DFT results

Q: What does hybrid DFT (HSE06) give for the (110) surface of TaCuZn2 in P4mm (5.9 Å film)?
A: The N(E) within ~0.2 eV of EF is 0.337 states/eV per atom.

Q: What does DFT (r2SCAN) give for the Sb(Ga)⁰ defect (site 5 of 5) in Ga₅Al₃As₂Sb₆ in Pm (32-site supercell, all Δμ = 0 relative to the elemental phases) (remark: doubtful)?
A: The formation enthalpy is 1.69 eV.

Q: What does B3PW91 give for the V(Al)⁰ defect in NaAlP₂S₆ in Fdd2 (40-atom supercell)?
A: The theoretical widest DOS gap near the Fermi level EF is 1.853 eV, the theoretical HOMO-LUMO energy gap ΔEHL is 1.292 eV, the total spin magnetic moment of the cell is 1 Bohr magnetons and the maximum site-projected spin moment is 0.202 Bohr magnetons.

Task: estimate the hybrid DFT (HSE06) result for the V(Ti)⁰ defect in TiTaPt₂Al₄ in Pmm2 (32-atom supercell).
Answer: N(E) within ~0.4 eV of EF 0.454 states/eV per atom

Q: What does r2SCAN+D3(BJ)-ATM give for the V(Zn)⁰ defect in MgCu₂Zn₄ in I4/mmm (28-site supercell, all Δμ = 0 relative to the elemental phases)?
A: The formation enthalpy is 0.52 eV.

Task: estimate the DFT (PBEsol) result for the V(Ni)⁰ defect (site 1 of 2) in CuNi₂GeO₆ in R3 (40-atom supercell) (remark: doubtful: the cells may be in different spin or electronic states, so their differences needn't come from the stated change).
Answer: spin polarization near the Fermi level -26.72 % and total spin magnetic moment of the cell 4.627 Bohr magnetons

Q: What does EV93 give for the (101̄0) facet of MgCd₃Zn₂S₆ in P31m (slab thickness = 17.9 Å)?
A: The EA is 3.27 eV.

Q: What does hybrid DFT (HSE06) give for barium pyrovanadate (Ba₂V₂O₇) in C2/m?
A: The theoretical widest DOS gap near the Fermi level EF is 5.015 eV and the theoretical HOMO-LUMO energy gap ΔEHL is 5.015 eV.
As measured, Ba2V2O7 (P-1) has a band gap of 3.09 eV (powder, UV-visible absorption edge).

Task: estimate the r2SCAN+SOC result for the Ca(Pt) defect in A15 Nb₃Pt in Pm3̄n (sublattice concentration 1/8).
Answer: energy of substitution 5.12 eV

Task: estimate the r2SCAN+SOC result for Rh₂Zn₄GeSi in P6̄m2.
Answer: N(E) within ~0.4 eV of EF 0.189 states/eV per atom

Q: What does PET-MAD-S 1.6 (machine-learned potential) give for a neutral C vacancy (next to 6 Hf) in HfZrCS in P-3m1 (32-atom cell, from the pure elements)?
A: The formation enthalpy is 3.15 eV.

Q: What does hybrid DFT (HSE06) give for Cd substituting for Al in Al2MnWO8 in Cmmm (1 in 4)?
A: The theoretical widest DOS gap near the Fermi level EF is 1.318 eV, the theoretical HOMO-LUMO energy gap ΔEHL is 0.000 eV, the total spin magnetic moment of the cell is 5 Bohr magnetons and the maximum site-projected spin moment is 2.958 Bohr magnetons.

Task: estimate the DFT (r2SCAN) result for LaRhSb₂ in C2/m.
Answer: unit cell dimension a 6.312 Å, cell parameter along the b axis 6.311 Å and c 10.69 Å

Task: estimate the DFT-LDA result for the (11-20) surface of In2AlN3 in P-3m1 (4.7 Å film) (remark: doubtful: it includes the strain energy of another functional's geometry).
Answer: surface formation energy 2.08 J/m2

Q: What does r2SCAN+rVV10 give for the Sb(Ta) defect (site 1 of 2) in Ta₂WMoS₈ in P3m1 (sublattice concentration 1/6)?
A: The unit cell dimension a is 3.273 Å, the c is 24.73 Å, the average nearest-neighbor distance at the 6-coordinate dopant site is 2.618 Å and the volumetric strain based on volume per atom is 1.639 %.

Q: What does hybrid DFT (HSE06) give for PdPbF₆ in R3̄m?
A: The theoretical band gap Eg is 3.54 eV.

Task: estimate the r2SCAN+SOC result for HfPtAl in P-62m.
Answer: volume per atom 17.4 Å³/atom

Q: What does DFT (r2SCAN) give for the Nb(Hf) defect in HfCoSi in Pnma (sublattice concentration 1/8)?
A: The energy of substitution is 0.32 eV.

Task: estimate the AM05 result for MnFeAu₄Pd₃ in Cm.
Answer: net magnetic moment μ 0.87 μ_B/atom

Task: estimate the DFT (PBEsol) result for Sr₂Pd₂Ga in C2/c.
Answer: Debye characteristic temperature from elastic data 233.6 K

Q: What does DFT-LDA give for the (112̄0) facet of BaGeAs in P6̄m2 (slab thickness = 18.3 Å)?
A: The WF is 3.46 eV.

Task: estimate the DFT (PBEsol) result for the (001) facet of Cs₂PbBrI₃ in Immm (slab thickness = 9.5 Å).
Answer: surface formation energy 0.08 J/m2

Q: What does DFT (r2SCAN) give for CuFeCoSnGe in Pmma?
A: The theoretical band gap Eg is 0.00 eV.

Task: estimate the HISS result for the (112̄0) facet of B₄P₂AsSb in R3m (slab thickness = 8.4 Å).
Answer: E_vac − E_VBM 5.65 eV

Q: What does PBEsol+D3 give for BaCa₂Mg in P4/mmm?
A: The N(E) within ~0.2 eV of EF is 1.342 states/eV per atom and the average Fermi velocity is 2.594 10⁵ m/s.

Q: What does hybrid DFT (HSE06) give for Fe₅PtPd₄ in P4/mmm?
A: The net magnetic moment μ is 1.81 μ_B/atom.

Task: estimate the DFT (PBEsol) result for 4Hb-TaS2 in P63/mmc.
Answer: N(E) within ~0.4 eV of EF 0.523 states/eV per atom

Q: What does r2SCAN+rVV10 give for the (101) facet of Tl₂MnCl₂Br₄ in I4/mmm (slab thickness = 17.1 Å)?
A: The maximum site-projected spin moment is 3.099 Bohr magnetons.

Task: estimate the BLYP result for the (100) facet of LaPdAuGe₂ in P4/nmm (slab thickness = 8.8 Å).
Answer: N(E) within ~0.2 eV of EF 0.674 states/eV per atom

Q: What does PET-OMat-S (machine-learned potential) give for Sr₅Pt₂Sn in I4/mcm?
A: The elastic stiffness c44 is 20.35 GPa and the ν_VRH is 0.278.

Task: estimate the hybrid DFT (HSE06) result for the S(O) defect in Ba₂UCoO₆ in Fm3̄m (sublattice concentration 1/24).
Answer: total spin magnetic moment of the cell 10 Bohr magnetons and maximum site-projected spin moment 2.579 Bohr magnetons

Task: estimate the r2SCAN+rVV10 result for Te substituting for S (site 2 of 5) in Hf4ZrS5Se5 in P3m1 (1 in 15).
Answer: theoretical widest DOS gap near the Fermi level EF 0.652 eV and theoretical HOMO-LUMO energy gap ΔEHL 0.652 eV